DFT results

r²SCAN+U run on Cu3O4 (P4/mnc, #128) finished: average volume per atom = 11 Å^3/atom
r²SCAN run on ordered Ba0.5Sr0.5As (P-62m, #189) finished: average volume per atom = 34 Å^3/atom
r²SCAN+rVV10 run on Li3SbSe4 (Pna21) finished: average volume per atom = 25 Å^3/atom
r²SCAN run on Sr4La5In5Ta2O24 (P-1, #2) finished: average volume per atom = 14 Å^3/atom
GGA-PBEsol run on ScHf3C4 (Pm-3m, #221) finished: average volume per atom = 12 Å^3/atom
HSE06+D3 run on ordered Ga0.5Al0.5As (R3m, #160) finished: average volume per atom = 22 Å^3/atom
HSE06+D3 run on Li2Ca5(CO3)6·2H2O (P21/c, #14) finished: average volume per atom = 11 Å^3/atom
r²SCAN+rVV10 run on NdOI (P4/nmm, #129) finished: average volume per atom = 25 Å^3/atom
r²SCAN run on Ca3Y2GeS4 (C2/m, #12) finished: average volume per atom = 23 Å^3/atom
r²SCAN run on Ti3NbC4 (I4/mmm, #139) finished: average volume per atom = 10 Å^3/atom
r²SCAN+rVV10 run on CsTa3Ni4Sb2 (P4/nmm) finished: average volume per atom = 23 Å^3/atom
r²SCAN+rVV10 run on Li4MgIn2SiTe4Se4 (P-42m) finished: average volume per atom = 28 Å^3/atom
r²SCAN run on LaY2B6 (R-3m, #166) finished: average volume per atom = 13 Å^3/atom
r²SCAN+rVV10 run on CaMg4Bi2Te2 (P-3m1) finished: average volume per atom = 31 Å^3/atom
rev-vdW-DF2 run on BiTeI (P3m1, #156) finished: average volume per atom = 38 Å^3/atom
r²SCAN+rVV10 run on MgIn2Se4 (Fd-3m, #227) finished: average volume per atom = 26 Å^3/atom
HSE run on magnesite (MgCO3) (R-3c) finished: average volume per atom = 9 Å^3/atom; vs experiment: volume = 9.32 Å³/atom (diffraction)
r²SCAN run on NaZn2Ta2F15 (R-3c, #167) finished: average volume per atom = 14 Å^3/atom
r²SCAN run on Hf2Al3C4 (P63/mmc, #194) finished: average volume per atom = 12 Å^3/atom
r²SCAN run on SrNb2O4 (Pmmn, #59) finished: average volume per atom = 13 Å^3/atom
r²SCAN run on ZrPdZn (P63/mmc, #194) finished: average volume per atom = 17 Å^3/atom
r²SCAN run on ScTiN2 (P63/mmc, #194) finished: average volume per atom = 10 Å^3/atom
r²SCAN run on CuMo6Te8 (P-1, #2) finished: average volume per atom = 25 Å^3/atom
r²SCAN run on Ba2Ir3O8 (C2/m, #12) finished: average volume per atom = 15 Å^3/atom